At the GGA-PBEsol level, GaPO4 (P6222, No. 180) (remark: doubtful) shows a hole effective mass m_h* harmonically averaged over directions of 3.361 mₑ. At the DFT-LDA level, CS2 (P42/mnm, No. 136) (remark: doubtful) shows a hole effective mass m_h* harmonically averaged over directions of 0.929 mₑ. According to TASK, Ag3VSSe3 (R3m) has a hole effective mass m_h* harmonically averaged over directions of 0.731 mₑ. According to r²SCAN, BaAl2ZrO6 (P4/mmm, No. 123) has a hole effective mass m_h* harmonically averaged over directions of 1.873 mₑ. At the HSE06+D3(BJ) level, C26H12S8 (P-1, No. 2) (remark: doubtful) shows a hole effective mass m_h* harmonically averaged over directions of 1.138 mₑ. According to GGA-PBEsol, wolframite NiWO4 (+3% [010] uniaxial strain) has a hole effective mass m_h* harmonically averaged over directions of 1.042 mₑ, a maximum atom-resolved spin moment of 1.515 μ_B, a strain energy per atom of 5.028 meV atom⁻¹ and a uniaxial stress σ (positive in tension) of 5.322 GPa. When NiWO4 (P2/c) is measured, the ordered moment is 2.25 μB (for Ni, by neutron diffraction, on a single crystal). At the rVV10 level, C2H6N10O2 (P-1) (-1% biaxial strain in the (001) plane) (remark: doubtful) shows a hole effective mass m_h* harmonically averaged over directions of 3.558 mₑ. At the GGA-PBEsol level, wurtzite MgTe (P63mc) shows a hole effective mass m_h* harmonically averaged over directions of 0.443 mₑ. According to DFT-LDA, Cs2TiF2Cl4 (C2/m, No. 12) (remark: doubtful) has a hole effective mass m_h* harmonically averaged over directions of 1.295 mₑ. According to GGA-PBEsol, Sr4Hf3O10 (I4/mmm) (+0.5% biaxial strain in the (110) plane) has a hole effective mass m_h* harmonically averaged over directions of 1.335 mₑ, a strain energy per atom of 0.534 meV atom⁻¹ and an average in-plane stress (tensile positive) of 1.398 GPa. At the r²SCAN level, anosovite-type Ta3N5 shows a hole effective mass m_h* harmonically averaged over directions of 0.554 mₑ. According to HSE06+D3, C6H12Se2 (P-1, No. 2) (P = 1.5 GPa) (remark: doubtful) has a hole effective mass m_h* harmonically averaged over directions of 3.669 mₑ. According to AM05, KAgO2 (Pmmm, No. 47) ((001) plane strained biaxially by -1%) has a hole effective mass m_h* harmonically averaged over directions of 1.682 mₑ, a strain energy per atom of 1.224 meV atom⁻¹ and an average in-plane stress (tensile positive) of -1.233 GPa. At the GGA-PBEsol level, Mg2SnO4 (C2/m, No. 12) (under uniaxial strain of +1.5% in the [100] direction, other dimensions fixed) shows a hole effective mass m_h* harmonically averaged over directions of 2.433 mₑ, a strain energy per atom of 1.357 meV atom⁻¹ and a uniaxial stress σ (positive in tension) of 2.901 GPa. According to r²SCAN-L, CaPdO3 (P63/mmc, No. 194) (P = 4 GPa) has a hole effective mass m_h* harmonically averaged over directions of 2.116 mₑ. At the DFT-LDA level, Mg2SeS (P-4m2, No. 115) (remark: doubtful) shows a hole effective mass m_h* harmonically averaged over directions of 0.604 mₑ. At the GGA-PBEsol level, CaSn2O5 (C2/c) shows a hole effective mass m_h* harmonically averaged over directions of 2.151 mₑ. At the r²SCAN level, H8TiP2F6 (P-3m1, No. 164) (remark: doubtful) shows a hole effective mass m_h* harmonically averaged over directions of 8.291 mₑ. According to SCAN, InAlO3 (R3c, No. 161) ((0001) plane strained biaxially by -1%) has a hole effective mass m_h* harmonically averaged over directions of 2.290 mₑ, a strain energy per atom of 3.911 meV atom⁻¹ and an average in-plane stress (tensile positive) of -5.369 GPa. According to DFT-LDA, AlB4N5 (I-4, No. 82) has a hole effective mass m_h* harmonically averaged over directions of 0.606 mₑ. According to DFT-LDA, Ag2Cu2TiS4 (I-42m, No. 121) has a hole effective mass m_h* harmonically averaged over directions of 0.995 mₑ. According to GGA-PBEsol, Y3AsO6 (R-3, No. 148) (remark: doubtful) has a hole effective mass m_h* harmonically averaged over directions of 2.346 mₑ. At the rVV10 level, C7H5P (Pc, No. 7) (+1% [010] uniaxial strain) (remark: doubtful) shows a hole effective mass m_h* harmonically averaged over directions of 2.400 mₑ. According to r²SCAN, Ag2MnSiSe4 (I-4) (remark: doubtful) has a hole effective mass m_h* harmonically averaged over directions of 1.241 mₑ. According to MVS, In2H2FBr3 (P3m1, No. 156) has a hole effective mass m_h* harmonically averaged over directions of 2.128 mₑ. According to r²SCAN, Pb5HgSeTe5 (P3m1, No. 156) has a hole effective mass m_h* harmonically averaged over directions of 1.260 mₑ. At the r²SCAN level, SnGe3O8 (C2/m, No. 12) (-1% [100] uniaxial strain) shows a hole effective mass m_h* harmonically averaged over directions of 1.373 mₑ, a strain energy per atom of 0.669 meV atom⁻¹ and a uniaxial stress σ (positive in tension) of -1.847 GPa. At the r²SCAN+D4 level, Al6Se5S (P3m1, No. 156) (P = 2 GPa) shows a hole effective mass m_h* harmonically averaged over directions of 0.444 mₑ. At the r²SCAN level, MgZn3W4S16 (C2) (remark: doubtful) shows a hole effective mass m_h* harmonically averaged over directions of 0.527 mₑ. According to r²SCAN, HgAlInS2Te2 (C2, No. 5) has a hole effective mass m_h* harmonically averaged over directions of 0.345 mₑ. At the HSE level, RaSrO4 (C2/m, No. 12) (P = 12 GPa) (remark: doubtful) shows a hole effective mass m_h* harmonically averaged over directions of 2.554 mₑ. At the r²SCAN level, Cs2CdGeTe4 (I-42m) shows a hole effective mass m_h* harmonically averaged over directions of 0.575 mₑ.